formula	space group	case	method	remark	result	observed
PbFCl-type LaSeF	P4/nmm	-	r2SCAN	-	mass density 6.350 g/cc; mean nearest-neighbor separation 2.763 Å; length of lattice vector a 4.157 Å; cell length c 7.168 Å; average La-site bond length (4 nearest neighbors) 2.602 Å	a = 4.14, c = 7.17 Å (powder XRD)
Cu3Ga	I4/mmm	-	r2SCAN	-	heat of formation -0.10 eV/atom	-
Zr2N	I41/amd	-	SevenNet-0 (machine-learned potential)	-	volume per atom 16.8 Å^3/atom	-
AgGaSTe	I212121	on the lattice of AgInSTe	r2SCAN	-	calculated lowest direct band-gap energy E_dir 0.642 eV	-
SrCa5O6	C2/m	-	r2SCAN	-	harmonic mean of the directional hole effective masses 0.887 m0	-
V4Pd	Fmmm	-	vdW-DF3-opt2	-	calculated E_gap 0.00 eV	-
indium vanadate (InVO4)	I4_1/a	-	HSE06	-	heat of formation -2.04 eV/atom	-
AlBr2I	P-1	external pressure of 2 GPa	HSE06+D3(BJ)	-	volume per atom 29.7 Å^3/atom	-
Ca2La4Sn2ON	I4/mmm	-	HSE06	-	heat of formation -1.33 eV/atom	-
AgNaCdSiS4	I-4	-	PBEsol	without LO-TO splitting	highest Γ-point phonon frequency 513 cm^-1	-
Ti7MnGe4	C2/m	-0.8% biaxial strain in the (001) plane	PBEsol	-	first-shell Mn bond distance (max.) 2.553 Å; out-of-plane strain ε_⊥ for the (001) orientation 0.384 %	-
rocksalt lead(II) selenide	Fm-3m	+1.2% (110) biaxial strain	PBEsol	-	lowest optical phonon frequency at Γ (imaginary shown as negative) 32.30 cm^-1	-
V6B3C	Amm2	-	PBEsol	-	DOS near E_F (about ±0.2 eV) 0.317 states/eV per atom; arithmetic mean of the Voigt and Reuss shear moduli 220.4 GPa; modulus of elasticity (Hill average) 526.5 GPa; isotropic Poisson ratio (VRH) 0.195; polycrystalline longitudinal elastic wave velocity v_l 9.695 km s⁻¹; polycrystalline shear wave velocity 5.971 km s⁻¹	-
Ba2LaNbO6	C2/m	-1% [010] uniaxial strain	r2SCAN	-	energy relative to the unstrained structure 0.736 meV atom⁻¹; uniaxial stress (tension positive) -1.462 GPa	-
Ta2NbSi2C5	P3m1	-	HSE06	-	calculated E_gap 0.00 eV	-
SrPtGa	P6_3/mmc	-	LDA (VWN)	-	DOS near E_F (about ±0.2 eV) 0.563 states/eV per atom	-